First-principles data

When zircon (ZrSiO4) is calculated with vdW-DF3-opt2, the bulk modulus K is 218 GPa. In the lab, it shows a bulk modulus of 234 GPa (zircon, single crystal, 298 K, assumed K' of 4; data considered anomalous, high-pressure X-ray diffraction). We ran PBE0 on CeNiC2 in Amm2 and found that its bulk modulus K is 148 GPa. We ran SCAN on antifluorite Mg2Ge in Fm-3m and found that its bulk modulus K is 57 GPa. In experiments on Mg2Ge (Fm-3m), the bulk modulus is 54.6 GPa (single crystal, from measured single-crystal elastic constants). When MnV2O4 in Fd-3m is calculated with RPBE, the bulk modulus K is 156 GPa. We ran HSE on YAl2 in Fd-3m and found that its bulk modulus K is 84 GPa. As measured, it has a bulk modulus of 80 GPa. When Bi2MnTe4 in R-3m is calculated with PBE+U, the bulk modulus K is 14 GPa. We ran revPBE+D3 on WB4 in P63/mmc and found that its bulk modulus K is 315 GPa. In the lab, WB4 (hexagonal hP10, P63/mmc) shows a bulk modulus of 262.5 GPa (single crystal, 295 K, single-crystal X-ray diffraction under pressure to 54 GPa). When CsCl-type TlBr in Pm-3m is calculated with LAK, the bulk modulus K is 24 GPa. Experiment gives TlBr (Pm-3m) a bulk modulus of 22.4 GPa. When KI in Fm-3m is calculated with AM05, the bulk modulus K is 10 GPa. Measurements on it find a bulk modulus of 11.76 GPa (adiabatic). When trippkeite (CuAs2O4) is calculated with vdW-DF3-opt2, the bulk modulus K is 34 GPa. When Mo in Im-3m is calculated with HSEsol, the bulk modulus K is 303 GPa. Experimentally, it has a bulk modulus of 261.2 GPa (bcc, polycrystal, 293 K). When ureyite (NaCrSi2O6) is calculated with HSE, the bulk modulus K is 133 GPa. When it is measured, the bulk modulus is 127.5 GPa (single crystal, single-crystal X-ray P-V data to 9.28 GPa). We ran r²SCAN on chalcopyrite ZnSnAs2 and found that its bulk modulus K is 62 GPa. When beta-CoAl is calculated with r²SCAN, the bulk modulus K is 177 GPa. Measurements on it find a bulk modulus of 162 GPa (CsCl type). When cubic SrGeO3 is calculated with revTPSS, the bulk modulus K is 180 GPa. As measured, SrGeO3 (Pm-3m) has a bulk modulus of 203 GPa (powder, synchrotron X-ray diffraction at 22-55 GPa). When MgSiO3 ilmenite is calculated with r2SCAN+D4, the bulk modulus K is 216 GPa. Measurements on MgSiO3 (R-3) find a bulk modulus of 212 GPa (ilmenite, 300 K).